First-principles data

monoclinic MnFe$_2$Sb$_2$O$_{10}$ in C2 | r2SCAN+U | theoretical bandgap: 1.6 eV
rhombohedral Ni$_4$Al$_3$Si in R3 | DFT-PBE | ΔE$_f$: -0.6 eV/atom
NaSc2Ti2O4 in P-3m1 | DFT-r2SCAN | total magnetic moment per atom: 0.0 μB/atom
orthorhombic YbMnGe in Pnma | DFT-r2SCAN | total magnetic moment per atom: 0.0 μB/atom
monoclinic BPN$_2$F$_2$ in P2$_1$ | optB86b-vdW | ΔE$_f$: -1.6 eV/atom
rhombohedral LaWN$_3$ | DFT-r2SCAN | bulk modulus B: 182 GPa
orthorhombic Na$_2$AgBi in Cmme | r2SCAN+rVV10 | ΔE$_f$: -0.3 eV/atom
cubic TlMgCl$_3$ in Pm-3m | r2SCAN+rVV10 | Tl s-orbital contribution to the top of the valence band: 11 %
CuMnVO4 in Cmcm | DFT-PBE | volume: 12 Å³/atom [experiment: volume = 11.67 Å³/atom (293 K, diffraction)]
tetragonal ZnCrSe$_2$ in I-42d | DFT-PBE | volumetric mass density: 4.76 g cm⁻³ | E$_{hull}$ (compound itself excluded from the hull): 190 meV/atom | cohesive energy E$_c$: 3.01 eV/atom | D(E$_F$): 0.44 per eV per atom
triclinic Al$_2$CrBO$_6$ in P1 | r2SCAN+U | volumetric mass density: 4.14 g cm⁻³ | E$_{hull}$ (compound itself excluded from the hull): 55 meV/atom
BaIrAl4Si2 in P4/mmm | DFT-PBE | total magnetic moment per atom: 0.0 μB/atom
trigonal RbPbBiF$_6$ in P3 | DFT-r2SCAN | ΔE$_f$: -2.7 eV/atom
cubic Na$_2$Po in Fm-3m | G₀W₀@r2SCAN (with r2SCAN's spin-orbit coupling added) | theoretical lowest direct energy gap at the G0W0 level including spin–orbit interaction: 2.25 eV | theoretical ΔE$_g$ (direct minus fundamental, SOC-corrected G0W0): 0.00 eV
orthorhombic WRe$_2$O$_6$ in Pbcn | DFT-r2SCAN | theoretical bandgap: 0.0 eV
monoclinic LiSb$_3$O$_8$ in P2 | DFT (LDA) | ΔE$_f$: -1.8 eV/atom
orthorhombic ThNH in Pnma | r2SCANh | theoretical bandgap: 3.2 eV
cubic NaMgF$_3$ in Pm-3m | r2SCAN0 | volume: 12 Å³/atom [experiment: NaMgF3 (Pnma): volume = 11.28 Å³/atom (diffraction)]
tetragonal Fe$_5$GeB$_2$ in I4/mcm | DFT-r2SCAN | ΔE$_f$: -0.2 eV/atom
orthorhombic Cs$_2$SnBiAs in Ima2 | DFT-r2SCAN | total magnetic moment per atom: 0.0 μB/atom
monoclinic Sr$_2$ScOsO$_6$ in C2/m | DFT-r2SCAN | theoretical bandgap: 0.6 eV
tetragonal LiPdCuAu in P4/nmm, nonmagnetic calculation | DFT-r2SCAN | shear modulus G: 38 GPa | Young's modulus of elasticity: 99 GPa
ThPb in P63/mmc | DFT-r2SCAN | volumetric mass density: 10.33 g cm⁻³ | cohesive energy E$_c$: 4.67 eV/atom | D(E$_F$): 0.609 per eV per atom [experiment: ThPb (tetragonal, related to α-ThSi2, I41/amd): density = 12.51 g/cm³ (X-ray density, X-ray powder diffraction)]
LiZnPS4 in I-4 | r2SCANh | total magnetic moment per atom: 0.0 μB/atom
rhombohedral Mg$_2$NiRhO$_6$ in R3 | r2SCAN+U | total magnetic moment per atom: 0.1 μB/atom
hexagonal RbHoF$_4$ in P6/mmm | r2SCAN+rVV10 | ΔE$_f$: -4.0 eV/atom
rhombohedral MgB$_2$N$_2$ in R-3m | DFT-r2SCAN | theoretical bandgap: 2.4 eV
Co7Ga in Fm-3m | DFT-r2SCAN | largest site-resolved magnetic moment: 1.95 μ_B | net magnetization: 1.56 T | abs(P(E$_F$)): 69 % | E(lowest non-FM order) − E(FM): 123 meV per magnetic atom
BeTaN2 in P63mc | DFT-r2SCAN | volumetric mass density: 9.53 g cm⁻³ | cohesive energy E$_c$: 6.44 eV/atom | D(E$_F$): 0.44 per eV per atom
hexagonal BaMg$_3$Se$_4$ in P6$_3$/mmc | DFT-PBE | total magnetic moment per atom: 0.0 μB/atom
monoclinic BiPtS in C2/c | r2SCAN+rVV10 | volumetric mass density: 10.00 g cm⁻³ | E$_{hull}$ (compound itself excluded from the hull): 243 meV/atom | cohesive energy E$_c$: 4.08 eV/atom
wolframite-type FeWO$_4$ | DFT-r2SCAN | volumetric mass density: 7.62 g cm⁻³ [experiment: density = 7.51 g/cm³ (ferberite)]